Calculated properties

| Crystal | Space group | Case | Method | Remark | Result | experiment |
|---|---|---|---|---|---|---|
| Hf<sub>2</sub>TiSb | I-4, #82 | - | DFT (r2SCAN) | - | net magnetic moment 0.00 μB per atom | - |
| Rb2O | P-3m1 | - | DFT (r2SCAN) | or more | hole mass in the heaviest direction 50 mₑ | - |
| CsLi<sub>2</sub>Cl<sub>3</sub> | Imm2, #44 | - | DFT (r2SCAN) | - | density 2.75 g/cm³; energy above competing phases 6 meV/atom; cohesive energy 3.43 eV/atom | - |
| Be<sub>2</sub>TiN<sub>2</sub> | P-3m1, #164 | - | DFT (r2SCAN) | - | net magnetic moment 0.00 μB per atom | - |
| Rb<sub>4</sub>BaSb<sub>2</sub> | R-3m, #166 | - | r2SCAN+rVV10 | - | net magnetic moment 0.00 μB per atom | - |
| SnSe<sub>2</sub> | R-3m, #166 | temperature: 300, bands: hse06, carriers: electrons, doping: 19 | r2SCAN's bands fitted to HSE06's (with spin-orbit coupling) | - | band gap of the bands used, in HSE06 with spin-orbit coupling 0.78 eV | - |
| CdHfO<sub>3</sub> | R3c, #161 | - | DFT (r2SCAN) | - | shear modulus 80 GPa; Young's modulus 210 GPa | - |
| RbI<sub>2</sub>O<sub>5</sub>F | Pc, #7 | - | r2SCAN+rVV10 | - | density 4.26 g/cm³; energy above competing phases 28 meV/atom; cohesive energy 3.01 eV/atom | - |
| Ti<sub>2</sub>Ta<sub>3</sub> | R-3m, #166 | - | r2SCAN+rVV10 | - | net magnetic moment 0.00 μB per atom | - |
| AuTl<sub>2</sub>As | Cmcm, #63 | - | DFT (r2SCAN) | - | volume 27.8 Å³ per atom | - |
| SbAsI<sub>3</sub>Br<sub>3</sub> | R3, #146 | - | hybrid DFT (HSE06) | - | calculated band gap 2.98 eV | - |
| PbBeSiO<sub>4</sub> | Cc, #9 | - | hybrid DFT (HSE06) | - | calculated band gap 5.19 eV | - |
| InAl2N3 | Cmc21 | - | hybrid DFT (HSE06) | - | formation energy -0.97 eV per atom | - |
| barium monoferrite (BaFe<sub>2</sub>S<sub>4</sub>) | - | - | r2SCAN+rVV10 | - | net magnetic moment 0.00 μB per atom | - |
| Th<sub>3</sub>P<sub>4</sub> | I-43d, #220 | - | DFT (r2SCAN) | - | formation energy -1.63 eV per atom | formation enthalpy -1140.2 kJ/mol (298 K) |
| cubic Cs<sub>3</sub>Sb | - | - | hybrid DFT (HSE06) | - | formation energy -0.39 eV per atom | - |
| LaHfP<sub>2</sub> | R-3m, #166 | - | DFT (r2SCAN) | - | volume 22.1 Å³ per atom | - |
| Zn<sub>2</sub>In(BO<sub>3</sub>)I<sub>2</sub> | R3, #146 | - | DFT (r2SCAN) | - | density 4.06 g/cm³; energy above competing phases 8 meV/atom; cohesive energy 4.02 eV/atom | - |
| Li<sub>5</sub>NCl<sub>2</sub> | P-3m1, #164 | - | DFT (r2SCAN) | - | electronic permittivity 3.37; lowest optical vibration 100 cm⁻¹; highest vibration at Γ, with the longitudinal shift 705 cm⁻¹; polar coupling factor 1/ε∞ − 1/ε0 0.195 | - |
| Pb<sub>2</sub>BeTeO<sub>6</sub> | Fm-3m, #225 | - | r2SCAN, of the electrons alone, at long wavelengths | - | refractive index 2.350; birefringence 0.000 | - |
| Tc<sub>5</sub>ZnGa<sub>3</sub>Si<sub>6</sub> | C2, #5 | gap: G0W0, wavelength: 589, thickness: 500 | G0W0 from r2SCAN | - | calculated band gap by G0W0 to which the spectrum is moved 0.73 eV | - |
| PbSb2S4 | R-3m | - | r2SCAN+rVV10 | - | formation energy -0.35 eV per atom | - |
| Cd<sub>6</sub>Ti<sub>6</sub>TeO<sub>20</sub> | P1, #1 | - | at 0 K, r2SCAN | - | largest clamped Pockels coefficient r 26.12 pm/V; clamped n³r over the permittivity along the field in the best direction 7.19 pm/V; largest clamped n³r 317.7 pm/V | - |
| rock-salt LaTe | Fm-3m, #225 | - | r2SCAN+rVV10 | - | net magnetic moment 0.00 μB per atom | - |
| CsCuMoS<sub>4</sub> | I-4, #82 | - | DFT (r2SCAN) | - | electronic permittivity by r2SCAN 5.35 | - |
| Y<sub>2</sub>O<sub>2</sub>(CN<sub>2</sub>) | P-3m1, #164 | - | hybrid DFT (HSE06) | - | calculated band gap 5.20 eV | - |
| Y<sub>4</sub>MgCo<sub>6</sub>Ge<sub>6</sub> | Im-3m, #229 | - | PET-OMAD, quasi-harmonic to first order, on a structure that the potential relaxed and DFT didn't | - | mean linear thermal expansion at 300 K by a learned potential 10.8 10⁻⁶/K; mean linear thermal expansion from 300 to 1000 K by a learned potential 11.3 10⁻⁶/K; mean Grüneisen parameter at 300 K by a learned potential 1.55; thermal pressure coefficient at 300 K by a learned potential 3.74 MPa/K; thermal expansion along a at 300 K by a learned potential 10.8 10⁻⁶/K; thermal expansion along b at 300 K by a learned potential 10.8 10⁻⁶/K | - |
| LiSr<sub>2</sub>NH<sub>2</sub> | Pnma, #62 | - | the Bethe-Salpeter equation (on r2SCAN's bands) | - | total oscillator strength of the first bright exciton 0.48 per nm³; height of the lowest singlet exciton above the lowest triplet 86.8 meV; best-polarised oscillator strength of the first bright exciton 1.5 per nm³; binding energy of the lowest singlet exciton by the Bethe-Salpeter equation 0.754 eV; height of the first bright exciton above the lowest singlet 155 meV; separation of the lowest singlet from the first that isn't dark 155 meV | - |
| wolframite-type MgMoO<sub>4</sub> | - | - | DFT (r2SCAN) | - | formation energy -2.49 eV per atom | MgMoO4 (C2/m): formation enthalpy -1400 kJ/mol (298 K, Kubaschewski's thermochemical tables) |
| Sr3TlN | #221 | - | DFT (r2SCAN) | - | net magnetic moment 0.00 μB per atom | - |
| AsPS<sub>3</sub> | R3m, #160 | - | r2SCAN+rVV10 | - | formation energy 0.01 eV per atom | - |
| Sm3Ga5HfO14 | P1 | - | DFT (r2SCAN) | - | shear modulus 37 GPa; Young's modulus 98 GPa | - |